Calculated properties

Experimentally, CoSi2 (Fm-3m) has a work function of 4.4 eV. The (111) face of CaF2-type cobalt disilicide (spin-restricted) was studied in r²SCAN, where its electron work function equals 5.2 eV. The (001) face of monoclinic Ca2 O9 Sc5 (C2/m) was studied in r²SCAN, where its surface energy equals 1.4 J m⁻². Within r²SCAN+rVV10, rhombohedral Hf3 P2 S4 Sc1 (R-3m) is found to have a bulk modulus B0 of 51 GPa. MgCdP2S6 (C2) was studied in r²SCAN+rVV10, where its total magnetic moment per atom equals 0.0 μ_B/atom. Tc2Ru12Rh2Si16H (I4mm) (no spin) was studied in r²SCAN, where its crystal density equals 8.49 g/cc, its crystal binding energy relative to isolated atoms equals 5.89 eV atom⁻¹ and its density of states at the Fermi energy equals 0.189 per eV per atom. As measured, SnS (Pnma) has a density of 5.08 g/cm³ (288 to 298 K) and a cohesive energy of 682 kJ/mol (heats of formation). Within r²SCAN+rVV10, SnS (P213) is found to have a crystal density of 4.71 g/cc, a formation energy ΔEcp relative to the most competing phases of 52 meV/atom and a crystal binding energy relative to isolated atoms of 3.74 eV atom⁻¹. Within a Pourbaix diagram (r²SCAN, with tabulated energies of ions and oxides), rhombohedral ordered Ga0.5Al1.5O3 (R3) (pH: 7) is found to have an aqueous decomposition free energy ΔG_pbx at 1.23 V and pH 7 of 0.02 eV atom⁻¹, a fraction of non-O, non-H atoms dissolved or released as gas at pH 7 and 1.23 V of 0.00 % and a volume of oxygen-bearing solid decomposition products relative to the original volume at 1.23 V and pH 7 of 1.9. orthorhombic Be6 Cu2 Pd1 (Imma) was studied in r²SCAN+rVV10, where its E_f equals -0.2 eV atom⁻¹. Measurements on Fe2O3 (R-3c) find a shear modulus of 91 GPa. Measurements on Fe2O3 (hematite, R-3c) find a Young's modulus of 275 GPa. Within r²SCAN+U, Fe2O3 (C2/m) is found to have a modulus of rigidity (G) of 66 GPa and a Young's modulus E of 175 GPa. The (20-1) face of monoclinic Cl5 Cu2 Ru1 (Cm) (slab: large) was studied in r²SCAN, where its adsorption energy of CO calculated with the r²SCAN functional equals -0.86 eV. Within HSE06, cubic Mo2 O8 Pt1 (P213) is found to have a computed smallest direct band-gap energy Eg,dir of 3.40 eV, a crystal density of 4.89 g/cc and a formation energy ΔEcp relative to the most competing phases of 44 meV/atom. cubic Sb1 Ti6 Zn1 (Pm-3) was studied in r²SCAN+rVV10 (remark: the magnetic order is undecided), where its total magnetic moment per atom equals 0.1 μ_B/atom.